Calculated properties

We ran r2SCAN on a neutral vacancy on the F sublattice (V_F) in tetragonal strontium chromium fluoride (SrCrF₄) (space group I4/mcm) (24-atom cell, μ_i = μ_i(pure element)) and found that its ΔE_f is 6.07 eV.
When Cd substituting for Al in YAlGe (space group I4/mmm) (1 in 10) is calculated with optB88-vdW (remark: doubtful: it includes the strain energy of another functional's geometry), the energy of substitution is 0.35 eV.
When Br replacing S (Br_S) (site 1 of 2) in orthorhombic ordered ScSe₀.₂₅S₀.₇₅ (space group Cmmm) (substitution level 1/12) is calculated with r2SCAN, the length of lattice vector a is 7.472 angstrom, the b-axis lattice constant is 10.60 angstrom, the c is 3.759 angstrom, the ⟨d⟩ from the doped site to its 6 NNs is 2.725 angstrom and the ΔV_atom/V_atom is 1.259 %.
When Fe replacing Ni (Fe_Ni) in orthorhombic intermetallic MgNiSn₂ (space group Cmmm) (substitution level 1/9) is calculated with PBEsol, the energy of substitution is 0.93 eV.
We ran HSE06 on rhombohedral cobalt iodide (CoI₃) (space group R-3) and found that its calculated direct gap E_g,dir is 1.812 eV.
When a neutral Ir antisite on the Ru site (Ir_Ru) in cubic intermetallic MgTaRuIr (space group F-43m) (32 atoms per supercell) is calculated with rVV10, the calculated HOMO-LUMO gap is 0.000 eV.
We ran r2SCAN on a neutral Au antisite on the Y site (Au_Y) in tetragonal intermetallic Y₂Au₃AgGa₄ (space group P-4m2) (30-atom cell, μ_i = μ_i(pure element)) and found that its ΔE_f is 3.52 eV.
We ran HSE06+D3(BJ) on Li replacing Sn (Li_Sn) (3-fold site) in monoclinic tin oxide (Sn₃O₄) (space group P2₁/c) (with 16.7% lithium) and found that its calculated widest DOS gap near the Fermi level E_F is 2.003 eV and its calculated HOMO-LUMO gap is 0.000 eV. Experimentally, Sn3O4 (P21/c) has a band gap of 2.46 eV (powder, nanostructure, UV-vis diffuse reflectance).
We ran HSE06 on the (001) surface of CaIn3Bi2 (space group C2/c) (8.9 Å film) (remark: doubtful: it includes the strain energy of another functional's geometry) and found that its surface energy is 0.26 J/m2.
When the (001) face of L-Mg₂NF (t_film = 10.0 Å) is calculated with PBEsol, the calculated direct gap E_g,dir is 2.072 eV.
When a neutral vacancy on the O sublattice (V_O) (site 4 of 4) in triclinic sodium molybdenum oxide (NaMoO₂) (space group P-1) (32 atoms per supercell) is calculated with SCAN+rVV10, the calculated widest DOS gap near the Fermi level E_F is 0.612 eV and the calculated HOMO-LUMO gap is 0.612 eV.
When the (11-20) face of hexagonal intermetallic CoPdNi₂ (space group P-6m2) (t_film = 5.1 Å) is calculated with HSE06, the calculated energy gap is 0.00 eV.
When Ga substituting for Al in Ni2Cu3Al3 (space group P-62m) (1 in 9) is calculated with BEEF-vdW, the average DOS within approximately ±0.4 eV of the Fermi level is 0.306 states/eV per atom.
When tetragonal intermetallic Ti₂Ag₃ (space group P4/nmm) is calculated with PBEsol, the ΔH_f is -0.02 eV atom⁻¹.
When monoclinic Cd₆Te₅Se (space group Cm) is calculated with Stillinger-Weber (force field), the compression modulus is 44 GPa.
We ran HSE06 on the (110) face of tetragonal tungsten arsenide (W₅As₄) (space group I4/m) (t_film = 6.8 Å) and found that its average DOS within approximately ±0.2 eV of the Fermi level is 0.376 states/eV per atom.